Formula	Space group	Case	Theory	Result	expt.
NaSr2AsCl2	P-6m2	-	PBEsol	crystal density 3.297 g cm⁻³; average nearest-neighbor distance ⟨d_NN⟩ 3.007 Å; a 4.243 Å; length of lattice vector c 11.11 Å; mean bond length between the Na site and its 6 nearest neighbours 3.007 Å	-
cadmium oxide (CdO)	P4_2/mnm	-	PBEsol	crystal density 6.260 g cm⁻³; average nearest-neighbor distance ⟨d_NN⟩ 2.166 Å; a 6.118 Å; length of lattice vector c 3.640 Å; mean bond length between the Cd site and its 4 nearest neighbours 2.198 Å	CdO (monteponite, Fm-3m): density = 8.238 g/cm³ (calculated from X-ray cell)
ruthenium platinum nickel silicide (RuPtNi2Si4)	Pm	-	r2SCAN	crystal density 8.287 g cm⁻³; average nearest-neighbor distance ⟨d_NN⟩ 2.337 Å; a 5.472 Å; length of lattice vector b 3.186 Å; length of lattice vector c 6.044 Å; conventional unit-cell parameter β 90.06 degrees	-
Pt3S2Se4	C2/m	C2/m order with 39% unlike pairs	PBE+D3(BJ)	crystal density 9.402 g cm⁻³; average nearest-neighbor distance ⟨d_NN⟩ 2.465 Å; a 11.53 Å; length of lattice vector b 3.707 Å; length of lattice vector c 7.989 Å; conventional unit-cell parameter β 92.67 degrees	-
TiGeO4	P-4m2	-	PBE	crystal density 4.981 g cm⁻³; average nearest-neighbor distance ⟨d_NN⟩ 1.857 Å; a 3.313 Å; length of lattice vector c 5.604 Å; mean bond length between the Ti site and its 4 nearest neighbours 1.857 Å	-
Tl3SbO3	R3m	-	PBEsol	crystal density 9.048 g cm⁻³; average nearest-neighbor distance ⟨d_NN⟩ 2.230 Å; a 8.637 Å; length of lattice vector c 6.672 Å; mean distance between the O site and its first-shell neighbors 1.988 Å	-
sodium titanium sulfide (NaTiS2)	R-3m	-	PBEsol	crystal density 3.201 g cm⁻³; average nearest-neighbor distance ⟨d_NN⟩ 2.540 Å; a 3.474 Å; length of lattice vector c 20.09 Å; mean bond length between the Ti site and its 6 nearest neighbours 2.459 Å	a = 3.469, c = 20.58 Å (diffraction)
lead hafnium tantalum oxide (Pb2HfTaO6)	P4/mmm	-	LDA	crystal density 10.88 g cm⁻³; average nearest-neighbor distance ⟨d_NN⟩ 2.173 Å; a 4.049 Å; length of lattice vector c 8.097 Å; mean bond length between the Ta site and its 6 nearest neighbours 2.010 Å	-
anti-PbCl2-type Rb2Te	-	-	PBEsol	crystal density 3.689 g cm⁻³; average nearest-neighbor distance ⟨d_NN⟩ 3.596 Å; a 8.965 Å; length of lattice vector b 5.492 Å; length of lattice vector c 10.92 Å; mean distance between the Rb site and its first-shell neighbors 4.116 Å	Rb2Te (phase not stated): density = 3.62 g/cm³ (pycnometric)
scandium aluminum nitride (Sc3AlN4)	P4/mmm	-	PBEsol	crystal density 4.287 g cm⁻³; average nearest-neighbor distance ⟨d_NN⟩ 2.118 Å; a 3.111 Å; length of lattice vector c 8.718 Å; mean bond length between the Al site and its 6 nearest neighbours 2.158 Å	-
Li2NbSbO6	R3	-	PBEsol	crystal density 4.792 g cm⁻³; average nearest-neighbor distance ⟨d_NN⟩ 1.976 Å; a 5.230 Å; length of lattice vector c 14.24 Å; mean bond length between the Sb site and its 6 nearest neighbours 2.010 Å	-
Ba2ZnSO6	Fm-3m	-	PBE	crystal density 6.215 g cm⁻³; average nearest-neighbor distance ⟨d_NN⟩ 2.007 Å; a 7.938 Å; mean bond length between the S site and its 6 nearest neighbours 1.744 Å	-
zirconium nickel germanide (ZrNiGe2)	Immm	-	PBE	crystal density 7.139 g cm⁻³; average nearest-neighbor distance ⟨d_NN⟩ 2.476 Å; a 3.992 Å; length of lattice vector b 5.421 Å; length of lattice vector c 6.345 Å; mean bond length between the Ni site and its 4 nearest neighbours 2.394 Å	-
Sc3InN4	C2/m	C2/m order with 42% unlike pairs	r2SCAN	crystal density 5.384 g cm⁻³; average nearest-neighbor distance ⟨d_NN⟩ 2.244 Å; a 10.19 Å; length of lattice vector b 4.548 Å; length of lattice vector c 9.088 Å; conventional unit-cell parameter β 116.5 degrees	-
trigonal Se	P3_121	-	r2SCAN	crystal density 4.514 g cm⁻³; average nearest-neighbor distance ⟨d_NN⟩ 2.375 Å; length of lattice vector c 4.992 Å; mean bond length between the Se site and its 2 nearest neighbours 2.375 Å	density = 4.81 g/cm³ (gray (metallic), hexagonal, 293 K), a = 4.366, c = 4.959 Å (grey hexagonal)
Pb2SeTe	R-3m	-	PBEsol	crystal density 8.369 g cm⁻³; average nearest-neighbor distance ⟨d_NN⟩ 3.102 Å; a 4.433 Å; length of lattice vector c 21.71 Å; mean bond length between the Pb site and its 6 nearest neighbours 3.136 Å	-
potassium magnesium lead oxide (K2MgPbO4)	F-43m	-	PBE	crystal density 3.281 g cm⁻³; average nearest-neighbor distance ⟨d_NN⟩ 2.391 Å; a 9.112 Å; mean bond length between the Pb site and its 4 nearest neighbours 2.039 Å	-
scandium aluminum oxide (ScAlO3)	R3c	-	PBEsol	crystal density 4.084 g cm⁻³; average nearest-neighbor distance ⟨d_NN⟩ 1.913 Å; a 5.070 Å; length of lattice vector c 13.14 Å; mean bond length between the Sc site and its 6 nearest neighbours 2.126 Å	ScAlO3 (perovskite, Pnma): density = 4.28 g/cm³
InBAs2	R3m	-	PBE	crystal density 5.366 g cm⁻³; average nearest-neighbor distance ⟨d_NN⟩ 2.249 Å; a 3.863 Å; length of lattice vector c 19.79 Å; mean distance between the As site and its first-shell neighbors 2.253 Å	-
Al8C3Ge3	C2/m	-	PBEsol	crystal density 3.533 g cm⁻³; average nearest-neighbor distance ⟨d_NN⟩ 2.096 Å; a 20.28 Å; length of lattice vector b 3.245 Å; length of lattice vector c 6.848 Å; conventional unit-cell parameter β 101.5 degrees	-
Sn2HfGeAs4	Cm	-	PBEsol	crystal density 5.846 g cm⁻³; average nearest-neighbor distance ⟨d_NN⟩ 2.506 Å; a 11.21 Å; length of lattice vector b 7.223 Å; length of lattice vector c 6.635 Å; conventional unit-cell parameter β 123.6 degrees	-
Pb4GeCSn2	Pm	-	PBEsol	crystal density 8.995 g cm⁻³; average nearest-neighbor distance ⟨d_NN⟩ 2.629 Å; a 8.096 Å; length of lattice vector b 3.430 Å; length of lattice vector c 8.207 Å; conventional unit-cell parameter β 111.2 degrees	-
delta-TiN	-	+1% biaxial strain in the (110) plane	PBEsol	crystal density 5.455 g cm⁻³; average nearest-neighbor distance ⟨d_NN⟩ 2.106 Å; shortest N–X distance (X in the first shell) 2.106 Å; maximum first-shell bond length around nitrogen 2.123 Å; (110) out-of-plane strain -0.604 %	unstrained TiN (face-centred cubic, Fm-3m): density = 5.4 g/cm³ (298 K)
indium gallium nitride (InGaN2)	P3m1	-	PBEsol	crystal density 6.586 g cm⁻³; average nearest-neighbor distance ⟨d_NN⟩ 1.993 Å; a 3.354 Å; length of lattice vector c 5.500 Å; mean bond length between the Ga site and its 4 nearest neighbours 1.998 Å	-
PtZnSi2	P-3m1	-	LDA	crystal density 8.137 g cm⁻³; average nearest-neighbor distance ⟨d_NN⟩ 2.468 Å; a 3.867 Å; length of lattice vector c 4.990 Å; mean bond length between the Si site and its 6 nearest neighbours 2.564 Å	-
zinc-blende SnC	F-43m	-	PBEsol	crystal density 6.832 g cm⁻³; average nearest-neighbor distance ⟨d_NN⟩ 2.177 Å; a 5.028 Å; mean bond length between the Sn site and its 4 nearest neighbours 2.177 Å	-
BaAl2HfO6	Imm2	-	PBE	crystal density 6.855 g cm⁻³; average nearest-neighbor distance ⟨d_NN⟩ 2.005 Å; a 5.537 Å; length of lattice vector b 7.605 Å; length of lattice vector c 5.359 Å; mean bond length between the Ba site and its 5 nearest neighbours 2.595 Å	-
In3Na5O4	Fmmm	-	PBE	crystal density 4.041 g cm⁻³; average nearest-neighbor distance ⟨d_NN⟩ 2.312 Å; a 9.406 Å; length of lattice vector b 9.489 Å; length of lattice vector c 9.639 Å; mean bond length between the Na site and its 2 nearest neighbours 2.394 Å	-
vacancy-ordered double perovskite Cs2SnCl6	-	-1.5% biaxial strain in the (001) plane	r2SCAN	crystal density 3.526 g cm⁻³; average nearest-neighbor distance ⟨d_NN⟩ 2.718 Å; shortest Cl–X distance (X in the first shell) 2.449 Å; maximum first-shell bond length around chlorine 2.460 Å; (001) out-of-plane strain 1.412 %	-
KNO3	Pmmn	started as P21/c	LDA	crystal density 2.751 g cm⁻³; average nearest-neighbor distance ⟨d_NN⟩ 1.544 Å; a 4.926 Å; length of lattice vector b 5.339 Å; length of lattice vector c 4.640 Å; closest interatomic contact involving potassium 2.703 Å	KNO3 (saltpeter, Pnma): density = 2.11 g/cm³ (283.8 K)
intermetallic Ir3Al	Pm-3m	-	r2SCAN	crystal density 17.74 g cm⁻³; average nearest-neighbor distance ⟨d_NN⟩ 2.713 Å; a 3.837 Å; mean bond length between the Al site and its 12 nearest neighbours 2.713 Å	-
Heusler TiRu2Al	Fm-3m	-	PBEsol	crystal density 8.415 g cm⁻³; average nearest-neighbor distance ⟨d_NN⟩ 2.609 Å; a 6.024 Å; mean bond length between the Ti site and its 8 nearest neighbours 2.609 Å	-